First-principles data

Crystal, Symmetry, System, Theory, Remark, Result, expt.
tetragonal AgCu2Ir, I-4m2, -, MACE-MPA-0 (machine-learned potential), -, elastic stiffness c11 150.0 GPa; elastic stiffness c12 163.3 GPa; elastic stiffness c13 125.4 GPa; elastic stiffness c33 201.9 GPa; elastic stiffness c44 57.91 GPa, -
ZnSiN2, R3m, +1.5% biaxial strain in the (0001) plane, PBE+D3(BJ), -, out-of-plane strain ε_⊥ for the (0001) orientation -0.735 %, -
cubic V2W, Fd-3m, -, MACE-MPA-0 (machine-learned potential), -, average volume per atom 14.4 Å3/atom, -
L21 GaNi2Ti, -, -, LDA, -, elastic stiffness c44 106.2 GPa; VRH Poisson's ratio 0.367; polycrystalline longitudinal sound velocity 5.903 km s⁻¹; polycrystalline transverse sound velocity 2.706 km s⁻¹; Debye characteristic temperature from elastic data 397.5 K, -
tetragonal AlBP2, P-4m2, -, PET-OMAD-S (machine-learned potential), -, elastic stiffness c44 76.14 GPa; VRH Poisson's ratio 0.269; calculated Vickers hardness (empirical relation) 9.162 GPa; polycrystalline longitudinal sound velocity 8.525 km s⁻¹; polycrystalline transverse sound velocity 4.792 km s⁻¹; Debye characteristic temperature from elastic data 634.4 K, -
LaTe, P63/mmc, -, PBEsol, -, average volume per atom 33.3 Å3/atom, LaTe (Fm-3m): volume 32.91 Å³/atom (diffraction)
hexagonal N2TaTi, P-6m2, -, PBEsol, -, Debye characteristic temperature from elastic data 631.1 K, -
cubic AlCTa3, Pm-3m, -, SevenNet-l3i5 (machine-learned potential), without LO-TO splitting, ω_max(Γ) 542 cm⁻¹, -